Calculated properties

* triclinic RuPt5Ag4Cu4 (P1): SevenNet-l3i5 (machine-learned potential) bulk elastic modulus 160 GPa
* tetragonal K2MnI5 (I4mm), (100) surface plane, 8.3 Å thick film: r2SCAN+rVV10 net magnetization 0.50 μB per atom
* hexagonal NaBeAs (P63/mmc), zinc incorporated on the sodium sublattice, 1 of 8 replaced: HSE substitutional energy 2.16 eV
* orthorhombic Ca2BiAsO6 (Cmc21): r²SCAN Voigt–Reuss–Hill shear modulus 32.87 GPa, VRH Young's modulus 85.68 GPa, νH 0.303, longitudinal acoustic velocity (polycrystalline average) 4.744 km/s, vt (polycrystal) 2.521 km/s, elastic Debye temperature θD 341.8 K
* tetragonal SnGeSi4N8 (I-4), neutral germanium antisite on the silicon site, pure-element reservoirs, 28-atom supercell: GGA-PBEsol formation energy E_f 2.46 eV
* orthorhombic Ta2O5 (Cmmm), rhodium incorporated on the tantalum sublattice, 1 of 12 replaced: r2SCAN+D3(BJ) (remark: doubtful: it includes the strain energy of another functional's geometry) substitutional energy 9.52 eV
* orthorhombic Co4W2SiGe3 (Amm2): r2SCAN+rVV10 (remark: doubtful: the cell and its end members may not have kept one structure) energy relative to the composition-weighted average of Co2WSi2 and Co2WGe2 in their I4/mmm forms -2.356 meV per atom
* tetragonal Y3Rh2Ag (P4/mmm), (101) surface plane, 9.7 Å thick film: MACE-MPA-0 (machine-learned potential) γ_surf 1.32 J/m^2
* Fe4PdPt4 (I4/mmm): HSE net magnetization 1.77 μB per atom
* orthorhombic gersdorffite (NiAsS), (010) surface plane, 16.8 Å thick film: r²SCAN DOS within ~0.2 eV of EF 0.592 states/eV per atom
* orthorhombic Al2NP (Pmc21), oxygen incorporated on the nitrogen sublattice, 1 of 16 replaced: r²SCAN substitutional energy -0.95 eV
* orthorhombic W7Mo5 (Cmmm), vanadium incorporated on the tungsten sublattice (site 2 of 3), 1 of 14 replaced: GGA-PBEsol DOS within ~0.4 eV of EF 0.547 states/eV per atom
* VPtSe4, P substituting for Se (site 3 of 4) in a sheet, 6.25% P: GGA-PBEsol (remark: doubtful: the moment doesn't fit the electron count, so bands are partly filled on this k-mesh) net magnetic moment of the simulation cell (spin only) 2.5 μ_B, largest local magnetic moment (spin contribution) 0.726 μ_B
* monoclinic Au6Sn2Bi (C2/c), antimony incorporated on the bismuth sublattice, 1 of 4 replaced: r2SCAN+rVV10 DOS within ~0.4 eV of EF 0.352 states/eV per atom
* Ba2IrO3 (Immm): GGA-PBEsol cell volume per atom 16.9 Å³ per atom
* orthorhombic BaAg2Zn2 (Fmmm): MS1 DOS within ~0.4 eV of EF 0.460 states/eV per atom
* tetragonal ordered SrS0.2Se0.8 (I4/mmm): LDA (remark: doubtful) effective mass of electrons 0.38 m₀
* monoclinic La3Ni4Si2 (C2/m), (010) surface plane, 8.0 Å thick film: r²SCAN DOS within ~0.2 eV of EF 0.842 states/eV per atom
* chalcopyrite MgGeP2, lead incorporated on the germanium sublattice, x_Pb = 25%: HSE calculated largest spacing between adjacent energy levels near the Fermi level 1.779 eV, calculated HOMO-LUMO energy gap ΔEHL 1.779 eV; vs experiment: undoped MgGeP2 (sphalerite, F-43m): band gap 2.0 eV
* tetragonal Mn3Au4 (I4/mmm): GGA-PBEsol (remark: not the ground state) lattice parameter a 3.303 Å, c-axis lattice parameter 20.10 Å
* rhombohedral SbAsP6 (R3): PET-OMat-S (machine-learned potential) elastic Debye temperature θD 280.9 K
* TiRuPtSn (Imm2): HSE calculated electronic band gap 0.00 eV
* PtPd5As (P4/mmm), Al substituting for As, 1 in 4: SOGGA (remark: doubtful: it includes the strain energy of another functional's geometry) substitutional energy -0.46 eV
* rhombohedral ordered Mg0.5Cd0.5Te (R3m), (11-20) surface plane, 9.2 Å thick film: LDA E_vac − E_VBM 5.69 eV
* Ta2Co3Si (P63/mmc), Sb substituting for Si, 1 in 6: r²SCAN lattice parameter a 4.829 Å, c-axis lattice parameter 7.567 Å, mean dopant-site bond length (CN = 6) 2.494 Å, atomic volume change ΔΩ/Ω0 1.975 %
* tetragonal Cd3SnS4 (P4/mmm), neutral sulfur vacancy (next to 5 Cd and 1 Sn), calculated in a cell of 32 atoms: LDA DOS within ~0.4 eV of EF 0.155 states/eV per atom
* ramsdellite TiO2 (Pnma), Ir substituting for Ti, 1 in 8: MACE-MPA-0+D3(BJ) (machine-learned potential) substitutional energy 7.74 eV
* orthorhombic perovskite SmRhO3: PBEsol+U+SOC calculated electronic band gap 0.65 eV
* tetragonal CaHfIr (P4/nmm), (100) surface plane, 6.7 Å thick film: TM DOS within ~0.2 eV of EF 1.107 states/eV per atom
* cubic Co2FeSi (Pm-3m): WC DOS within ~0.4 eV of EF 0.823 states/eV per atom, spin polarization P close to the Fermi level -53.84 %, largest local magnetic moment (spin contribution) 2.832 μ_B; vs experiment: Co2FeSi (L2_1 full Heusler, Fm-3m): ordered moment 2.6 μB (for Fe, 300 K, XMCD at L2)
* monoclinic Hg2Zn3S4Se (Cm): Stillinger-Weber (force field) min. optical phonon freq. at Γ (imag. as negative) 56.99 cm⁻¹
* chalcopyrite ZnSiAs2 (I-42d), Ni substituting for Si, 1 in 10: r²SCAN lattice parameter a 5.554 Å, c-axis lattice parameter 11.06 Å, mean dopant-site bond length (CN = 4) 2.293 Å, atomic volume change ΔΩ/Ω0 -0.629 %